Cs3CdH5 (I4/mcm): calculated and measured properties

### Lattice constant c
| source | value | notes |
|---|---|---|
| measured | 12.592 Å | - |
| HSE06 | 12.75 Å | calculated |
| r²SCAN | 12.7 Å | calculated |

### Lattice constant a
| source | value | notes |
|---|---|---|
| measured | 8.424 Å | - |
| r²SCAN | 8.377 Å | calculated |
| HSE06 | 8.445 Å | calculated |